DFT results

With DFT-PBE, we obtain for the (11-20) face of trigonal CdMgSSe (space group P3m1) (film 6.3 angstroms in thickness) an ionisation energy of 6.12 eV.
With DFT-PBEsol, we obtain for the (100) face of orthorhombic GeSiSn (space group Ima2) (H-terminated 8.2 Å slab) an ionisation energy of 4.47 eV.
Calculations on the (001) face of anticotunnite Cs2Se (film 16.0 angstroms in thickness) with DFT (LDA) yield an ionisation energy of 2.96 eV.
With DFT-PBE, we obtain for a nanosheet of monoclinic GeSb2Se2Te2 (space group Cm) (1 layer thick) (remark: doubtful) an ionisation energy of 5.58 eV.
Calculations on a sheet of SnPtS2Se2 (space group P2/m) (2 layers) with DFT (LDA) yield an ionisation energy of 5.65 eV.
Calculations on the (10-10) face of 4H-CSi (H-terminated 8.0 Å slab) with DFT-HSE06 yield an ionisation energy of 5.68 eV.
With DFT-PBEsol, we obtain for the (11-20) face of rhombohedral Cd2SSe (space group R-3m) (film 7.9 angstroms in thickness) an ionisation energy of 5.27 eV.
With DFT-PBE, we obtain for the (11-20) face of rhombohedral GaInSe3 (space group R3c) (film 6.8 angstroms in thickness) an ionisation energy of 5.75 eV.
With DFT-PBEsol, we obtain for the (11-20) face of trigonal AuGaTe2 (space group P3m1) (film 6.6 angstroms in thickness) an ionisation energy of 4.99 eV.
With DFT-PBEsol, we obtain for the (100) surface of Sr2ScVO6 (space group I4/m) (11.1 Å film) an ionisation energy of 6.10 eV.
Calculations on the (010) face of monoclinic CdO6TaV (space group Cm) (film 3.7 angstroms in thickness) with DFT-PBE yield an ionisation energy of 7.51 eV.
Calculations on a (10-10) film of GaN (about 8 Å thick) with DFT-PBE yield an ionisation energy of 5.68 eV.
Calculations on the (010) face of orthorhombic O2Ti (space group Pnma) (film 5.5 angstroms in thickness) with DFT (LDA) yield an ionisation energy of 8.15 eV. As measured, O2Ti (anatase, I41/amd) has an ionisation energy of 7.3 eV (valence band maximum relative to vacuum).
With r2SCAN+D3(BJ), we obtain for a nanosheet of rhombohedral InSbSeTe2 (space group R3m) (1 layer thick) (remark: doubtful) an ionisation energy of 5.58 eV.
Calculations on the (11-20) face of rhombohedral Al2AsP (space group R3m) (film 11.8 angstroms in thickness) with DFT (LDA) yield an ionisation energy of 5.50 eV.
Calculations on the (11-20) surface of Y3C2I (space group P-3m1) (5.6 Å film) with HSEsol yield an ionisation energy of 3.22 eV.
With DFT-PBE, we obtain for the (11-20) face of rhombohedral AlAsGaSb (space group R3m) (film 4.2 angstroms in thickness) an ionisation energy of 5.18 eV.
Calculations on the (100) face of tetragonal LaO8Si2Ta (space group I-4m2) (film 10.3 angstroms in thickness) with DFT-PBE yield an ionisation energy of 7.03 eV.
Calculations on the (100) face of orthorhombic In2SSe (space group Pmn2_1) (film 4.1 angstroms in thickness) with PBE0@PBE yield an ionisation energy of 6.43 eV.
Calculations on the (11-20) face of rhombohedral In2PSb (space group R3m) (film 8.8 angstroms in thickness) with DFT-PBEsol yield an ionisation energy of 4.86 eV.
Calculations on the (11-20) face of trigonal GaInP2 (space group P3m1) (film 4.0 angstroms in thickness) with PBEsol+D3 yield an ionisation energy of 5.68 eV.
With PBE+D3(BJ), we obtain for the (100) face of rutile GeO2 (film 11.1 angstroms in thickness) an ionisation energy of 8.35 eV.
Calculations on the (100) face of tetragonal IScSe2Sn (space group I-4m2) (film 9.0 angstroms in thickness) with PW91 yield an ionisation energy of 5.71 eV.
Calculations on the (100) face of tetragonal HfO8Si2Th (space group I-4m2) (film 10.3 angstroms in thickness) with DFT-HSE06 yield an ionisation energy of 8.06 eV.
With DFT-PBE, we obtain for the (11-20) face of trigonal N2SiZn (space group P3m1) (film 6.1 angstroms in thickness) an ionisation energy of 5.35 eV.
Calculations on a nanosheet of β-GaS (space group P6_3/mmc) (1 layer thick) with HSE06@PBE yield an ionisation energy of 6.84 eV. In the lab, GaS (P63/mmc) shows an ionisation energy of 6.5 eV (ultraviolet photoemission in ultrahigh vacuum).
With HSE06@PBE, we obtain for the (100) face of PbFCl-type BaClH (film 4.3 angstroms in thickness) an ionisation energy of 6.12 eV.
Calculations on the (010) face of monoclinic AsGa4PSb2 (space group Cm) (film 8.3 angstroms in thickness) with rSCAN yield an ionisation energy of 5.11 eV.
Calculations on the (100) face of tetragonal Si2Sn (space group I-4m2) (H-terminated 8.3 Å slab) with DFT-PBE yield an ionisation energy of 4.53 eV.
With DFT-PBE, we obtain for the (001) face of anatase HfO2 (space group I4_1/amd) (film 10.5 angstroms in thickness) an ionisation energy of 5.90 eV.
Calculations on the (100) surface of InGaSTe (space group Pmn21) (8.2 Å film) with PBE0@PBE yield an ionisation energy of 6.13 eV.
With DFT-PBE, we obtain for the (100) face of orthorhombic NaO3Ta (space group Cmcm) (film 3.6 angstroms in thickness) an ionisation energy of 6.48 eV.